crystal & symmetry & case & theory & remark & result & experiment \\
\hline
Al2Ga4AsP5 & P1 & - & DFT-r2SCAN & - & average distance between Al and its 4 nearest neighbours 2.379 Å & - \\
Nb3Pd2 & I4/mmm & neutral O interstitial, 25-atom cell & r2SCAN+D3(BJ)-ATM & - & density of states N(E) averaged over approximately E$_F$ ± 0.4 eV 0.674 states/eV per atom & - \\
Sc$_2$InN$_3$ & Pmmn, orthorhombic & (001) face, 9.6 Å film & r2SCAN+D3(BJ)+SOC & - & E$_{surf}$ 2.3 J/m2 & - \\
KTe & P63/mmc & - & DFT-HSE06 & - & cell parameter a 5.626 Å; c-axis length 12.48 Å; volumetric mass density 3.237 g cm⁻³; nearest-neighbor distance averaged over all atoms 3.199 Å; minimum interatomic distance 2.792 Å & a = 5.654, c = 12.339 Å (diffraction) \\
La$_2$VIr$_4$Si$_3$ & P-4m2, tetragonal & Si-site Ga ($\mathrm{Ga_{Si}}$) (5-fold site), 1 in 9 & DFT-HSE06 & doubtful & ΔE$_{sub}$ 1.0 eV & - \\
YbBi2O4I & P4/mmm & neutral Bi-on-I antisite, 32-atom cell & DFT-r2SCAN & - & mean radial displacement of the defect's first coordination shell (positive outward) 0.008 Å; largest host-atom relaxation distance 0.031 Å & - \\
NbCuSe$_2$ & P6$_3$mc, hexagonal & - & DFT-r2SCAN & - & cell parameter a 3.553 Å; c-axis length 13.79 Å; volumetric mass density 6.923 g cm⁻³; nearest-neighbor distance averaged over all atoms 2.415 Å; minimum interatomic distance 2.314 Å & - \\
MnFeNi$_6$ & P4/mmm, tetragonal & - & DFT-PBEsol & - & cell parameter a 3.497 Å; c-axis length 14.02 Å & - \\
CaAg$_2$SiSe$_4$ & I222, orthorhombic & (100) face, 3.5 Å film & DFT-PBEsol & - & IP 5.7 eV & - \\
La$_4$YGa$_5$ & P4/mmm, tetragonal & - & TASK & - & density of states N(E) averaged over approximately E$_F$ ± 0.2 eV 0.453 states/eV per atom & - \\
MgV$_2$O$_4$ & I4$_1$/amd, tetragonal & vanadium-site Cu ($\mathrm{Cu_{V}}$), 1 in 8 & DFT-r2SCAN & - & ΔE$_{sub}$ 3.8 eV & - \\
K$_2$Li$_4$LuScSb$_4$ & C2/m, monoclinic & - & DFT-PBEsol & - & average distance between Lu and its 12 nearest neighbours 3.114 Å; average distance between Sc and its 12 nearest neighbours 3.091 Å & - \\
TiNi$_5$As & P4/mmm, tetragonal & neutral As on the Ni site (AsNi) (10-fold site), 28-atom cell, from the pure elements & DFT-r2SCAN & - & defect formation enthalpy ΔH$_f$ 1.5 eV & - \\
Ca$_5$ZnIn$_4$ & P4/mmm, tetragonal & (110) face, 10.7 Å film & r2SCAN+SOC & - & calculated E$_g$ 0.0 eV & - \\
hexagonal Na$_3$P & - & neutral P vacancy (VP), 24-atom cell, P-rich & DFT-PBEsol & - & defect formation enthalpy ΔH$_f$ 2.5 eV & - \\
HfZrMo & I4mm, tetragonal & (100) face, 8.4 Å film & r2SCAN+SOC & - & density of states N(E) averaged over approximately E$_F$ ± 0.2 eV 1.230 states/eV per atom & - \\